Relaxed structures from a DFT study of 3C-SiC (F-43m) with Pb on 3.12% of the Si sites (1.5×10²¹ cm⁻³); periodic array of neutral dopants, at the undoped r2SCAN lattice

They can include metastable forms, forms that only their symmetry keeps from distorting, and reference structures, such as a clean host or a free molecule. Many lattices were held, and may come from another functional.

A doped cell (32 C, 1 Pb and 31 Si atoms), relaxed in r2SCAN on the undoped crystal's lattice:
64
Lattice="8.7134 0 0 0 8.7134 0 0 0 8.7134" pbc="T T T"
Si 2.214 2.218 0.01
Si 6.495 6.498 0.01
C 5.446 1.091 1.087
C 3.288 3.291 1.092
C 7.622 3.267 1.087
C 1.087 5.449 1.087
C 5.422 5.425 1.092
C 3.264 7.625 1.087
C 1.236 1.239 1.236
C 7.473 7.476 1.236
Si 2.214 0.013 2.215
Si 0.009 2.218 2.214
Si 4.358 2.184 2.181
Si 2.181 4.361 2.181
Si 6.529 4.354 2.181
Si 4.351 6.532 2.181
Si 8.7 6.498 2.215
Si 6.495 8.703 2.214
C 3.288 1.095 3.288
C 7.622 1.09 3.263
C 1.092 3.291 3.288
C 5.443 3.27 3.267
C 3.266 5.446 3.266
C 7.617 5.425 3.288
C 1.087 7.625 3.264
C 5.422 7.62 3.288
Si 4.355 0.001 4.355
Si 8.711 0.001 4.355
Si 2.181 2.184 4.358
Si 6.528 2.184 4.351
Si 4.354 4.358 4.355
Si 8.711 4.358 4.355
Si 2.181 6.532 4.351
Si 6.529 6.532 4.358
C 1.087 1.09 5.446
C 5.422 1.095 5.422
C 3.266 3.27 5.443
C 7.617 3.291 5.422
C 1.092 5.425 5.422
C 5.443 5.446 5.443
C 3.288 7.621 5.422
C 7.622 7.625 5.446
Si 6.495 0.013 6.495
Si 4.351 2.184 6.529
Si 8.7 2.217 6.495
Si 2.18 4.354 6.529
Si 6.528 4.362 6.529
Si 0.009 6.499 6.495
Si 4.358 6.532 6.529
Si 2.214 8.703 6.495
C 7.473 1.239 7.474
C 1.236 7.477 7.474
C 3.263 1.091 7.622
C 1.087 3.267 7.622
C 5.422 3.291 7.617
C 3.287 5.425 7.618
C 7.622 5.449 7.622
C 5.446 7.625 7.622
Si 4.354 0.001 8.711
Pb 8.711 0.001 8.712
Si 6.495 2.218 8.699
Si 4.354 4.358 8.711
Si 8.711 4.358 8.711
Si 2.214 6.498 8.7
